Computed values

Within r²SCAN, AlAsIn3Sb3 (space group Pmm2, no. 25) is found to have a crystal density of 5.293 g cm⁻³, a mean nearest-neighbour (NN) spacing of 2.716 Å, a cell parameter a of 4.474 Å, a b lattice parameter of 4.496 Å, a unit-cell edge length c of 12.66 Å and an average distance from the Sb site to its 4 nearest neighbors of 2.787 Å.
Within SevenNet-0+D3(BJ) (machine-learned potential), TiAs2O6F2 (space group P-3) is found to have a ΔHf of -1.89 eV/atom.
Within r²SCAN, orthorhombic perovskite MgTiO3 (space group Pnma) is found to have a crystal density of 4.059 g cm⁻³, a mean nearest-neighbour (NN) spacing of 1.969 Å, a cell parameter a of 5.272 Å, a b lattice parameter of 7.402 Å, a unit-cell edge length c of 5.039 Å and an average distance from the Mg site to its 8 nearest neighbors of 2.310 Å. Measurements on MgTiO3 (hexagonal, R-3) find a density of 3.85 g/cm³ (298 K).
Within PBEsol, BaGaPdZn (space group R3m, no. 160) is found to have an elastic modulus C13 of 24.14 GPa, an elastic modulus C33 of 74.53 GPa, an elastic modulus C44 of 10.41 GPa, a direction-averaged Drude plasma frequency of 4.727 eV, a ħω_p,ab of 5.507 eV and a (ρλ)_avg over directions of 15.61 10⁻¹⁶ Ω m².
Within PBEsol, Mg2Zn3S2Te3 (space group R3m) is found to have a θD from the mean sound velocity of 236.6 K.
Within PBEsol, Ag5Cu2 (space group C2/m, no. 12) is found to have a volume per atom of 15.2 Å³ per atom.
ordered Ge0.875Si0.125 (space group Cm, no. 8) was studied in r²SCAN, where its cell parameter a equals 13.23 Å, its b lattice parameter equals 3.993 Å, its unit-cell edge length c equals 6.903 Å, its crystal density equals 4.964 g cm⁻³, its mean nearest-neighbour (NN) spacing equals 2.428 Å and its β (conventional cell) equals 100.1 deg.
Within r2SCAN+rVV10, TaCo2Al (space group Fm-3m) (-1.5% biaxial strain in the (001) plane) is found to have a total magnetic moment per atom of 0.50 μB/atom. When unstrained TaCo2Al (Fm-3m) is measured, the saturation moment per atom is 0.375 μB.
Within PBEsol, AuH5Na2 (space group I4mm, no. 107) is found to have a volume per atom of 12.3 Å³ per atom.
ZrHf2CuN (space group P4/mmm) was studied in LDA, where its lowest zone-center optical phonon frequency (negative if imaginary) equals 85.29 cm-1.
AsGa4NP2 (space group Cm, no. 8) was studied in HSE06, where its volume per atom equals 18.3 Å³ per atom.
Within HSE06, CuNiPdSi (space group I-4m2, no. 119) is found to have a calculated Eg of 0.00 eV.
Ba2Sr2AsSbBr2 (space group P2/m) was studied in PBEsol, where its Hill shear modulus equals 15.14 GPa, its polycrystalline Young's modulus (Hill) equals 38.04 GPa, its frequency of the highest optical mode at Γ in the computed cell equals 143.0 cm-1, its alloy formation enthalpy from the P2/m parent compounds Sr4AsSbBr2 and Ba4AsSbBr2 equals 17.43 meV/atom, its Poisson's ratio from the Hill-averaged bulk and shear moduli equals 0.256 and its longitudinal wave velocity of the polycrystalline aggregate equals 3.180 km s⁻¹.
Within r2SCAN-L, BeS4Zn3 (space group Amm2, no. 38) is found to have a ΔHf of -0.98 eV/atom.
Within PBEsol, Ba2BiO6Sc (space group R-3, no. 148) (remark: without LO-TO splitting) is found to have a highest Γ-point phonon frequency of 698 cm-1.
Within HSE06, A15 AuZr3 is found to have a calculated Eg of 0.00 eV. In the lab, it shows a band gap of 0 eV (a metal, no gap).
Within evGW0@PBEsol, KTaF6 (space group P42/mcm) is found to have a calculated Eg of 11.84 eV.
Within HISS, Au9LiPd2 (space group P-3m1, no. 164) is found to have an average DOS within approximately ±0.4 eV of the Fermi level of 0.237 states/eV per atom.
Within r²SCAN, AcNa2Se4Y (space group P2/m, no. 10) is found to have a volume per atom of 28.2 Å³ per atom.
AsNiTe (space group Pmn21, no. 31) was studied in PBEsol (remark: without LO-TO splitting), where its highest Γ-point phonon frequency equals 244 cm-1.
Al3As2P (space group Imm2, no. 44) was studied in r²SCAN, where its maximum distance from P to its first-shell neighbors equals 2.391 Å.
Ti4Mn (space group I4/m) was studied in HSE06, where its lowest zone-center optical phonon frequency (negative if imaginary) equals 100.7 cm-1.
Within HSE06, In5GaP4As2 (space group P3m1) is found to have a calculated Eg of 0.75 eV.
Within OFR2, AsGe2LaPt (space group I4mm, no. 107) is found to have a volume per atom of 20.1 Å³ per atom.
Within HSE06, ordered Sn0.5Ge1.5Pb3 (space group I-4m2, no. 119) is found to have a volume per atom of 35.1 Å³ per atom.
Within HSE06, rutile stannic oxide (under uniaxial strain of +1.6% in the [110] direction, other dimensions fixed) is found to have a calculated Eg of 2.76 eV. Measurements on unstrained SnO2 (P42/mnm) find a band gap of 3.5 eV (approximate).
Within PBEsol, GaGeSb (space group P-3m1, no. 164) (remark: without LO-TO splitting) is found to have a highest Γ-point phonon frequency of 243 cm-1.
Within SevenNet-l3i5 (machine-learned potential), NiPtCuAl (space group Pmmm) (remark: without LO-TO splitting) is found to have a highest Γ-point phonon frequency of 285 cm-1.
Fe4RuIrAl6 (space group I4/mmm) was studied in r²SCAN (remark: doubtful: the cell and its end members may not have kept one structure), where its alloy formation enthalpy from the P4/mmm parent compounds Fe2IrAl3 and Fe2RuAl3 equals -18.73 meV/atom.
Within LDA+U, KNa4CuO2Se (space group P4/mmm) is found to have a conduction-band effective mass of 0.50 mₑ.
Within r²SCAN, AgAl2CaZn (space group Imm2, no. 44) is found to have an electron-phonon coupling parameter of 0.424 and an electron MFP at 300 K of 9.160 nm.
Within PET-MAD-S 1.6+D3(BJ) (machine-learned potential), BiIn2Sb (space group P-4m2, no. 115) is found to have a ΔHf of -0.13 eV/atom.